r2SCAN meta-GGA predicts that magnesium tantalum oxide (Mg₅Ta₄O₁₅) (#1) has a V/N of 11.1 A^3/atom.
r2SCAN meta-GGA predicts that Hf1 Li2 O6 Te1 (#148) has a V/N of 10.7 A^3/atom.
r2SCAN meta-GGA predicts that manganese titanium nitride (Mn₂Ti₇N₉) (#225) has a V/N of 9.6 A^3/atom.
r2SCAN meta-GGA predicts that silicon diselenide (#72) has a V/N of 30.6 A^3/atom. Experimentally, it has a volume of 28.28 Å³/atom (diffraction).
r²SCAN+rVV10 gives Al1 Ga2 Li3 S7 Zn1 (#1) a V/N of 19.5 A^3/atom.
r2SCAN meta-GGA gives Fe6GeSb3 (P63/m) a V/N of 17.1 A^3/atom.
r²SCAN+U predicts that Cr1 Ge1 O6 Sr2 (#225) has a V/N of 11.1 A^3/atom.
r2SCAN meta-GGA gives HfTi₇ intermetallic (#187) a V/N of 17.9 A^3/atom.
r2SCAN meta-GGA predicts that YCoNi4 (Cmmm) has a V/N of 13.4 A^3/atom.
HSE06+D3 predicts that W4Mo5Se6S36 (P3) has a V/N of 22.8 A^3/atom.
r²SCAN+rVV10 predicts that Cl4 Nb3 Se8 (#2) has a V/N of 24.7 A^3/atom.
r2SCAN meta-GGA gives Cu1 Ga1 O3 S1 Sr2 (#129) a V/N of 14.7 A^3/atom.
r2SCAN meta-GGA predicts that B2 In1 O6 Tl1 (#148) has a V/N of 11.0 A^3/atom.
r2SCAN meta-GGA gives Ag₄Zn₃ intermetallic (#139) a V/N of 15.8 A^3/atom.
HSE06 hybrid DFT gives nickel copper tin germanide (NiCu₅SnGe) (#6) a V/N of 13.2 A^3/atom.
r²SCAN+rVV10 predicts that lanthanum iridium carbide (La₃IrC₄) (#12) has a V/N of 17.8 A^3/atom.